Computed values

Fe6Sn2Si (P-62m) | r²SCAN | shear modulus 19 GPa | Young's modulus 53 GPa
monoclinic violet tungsten oxide | r2SCAN+U+rVV10 (remark: the magnetic order is undecided) | net magnetic moment 0.00 μB per atom
monoclinic TiMo2C2(131) surface (C2/c, No. 15) | r²SCAN | adsorption energy of H by r2SCAN -1.00 eV | adsorption energy of OH by r2SCAN -1.091 eV | adsorption energy of H less that of OH by r2SCAN 0.09 eV
triclinic Sr16MoSi7O32 (P1, No. 1) | r2SCAN0 (remark: the magnetic order is undecided) | net magnetic moment 0.04 μB per atom
monoclinic Hf15OsGe16 (Cm, No. 8) | PBEsol | density 11.83 g/cm³ | energy above competing phases 84 meV/atom | states at Fermi level 0.37 per eV per atom
tetradymite-type Sb2Te2Se | r2SCAN+rVV10 | bulk modulus 31 GPa [measured: bulk modulus = 44 GPa (powder, high-pressure X-ray diffraction)]
monoclinic TlHfF5 (P21/c, No. 14) | DD-RSH-CAM with spin-orbit coupling | calculated band gap 7.34 eV
tetragonal V3Cr2 (I4/mmm, No. 139) | r²SCAN | elongation of the equilibrium shape 1.08 | flatness of the equilibrium shape 1 | mean surface energy of the equilibrium shape 2.709 J/m² | formation energy of a 5 nm particle 0.284 eV per atom | sphericity of the equilibrium shape 0.97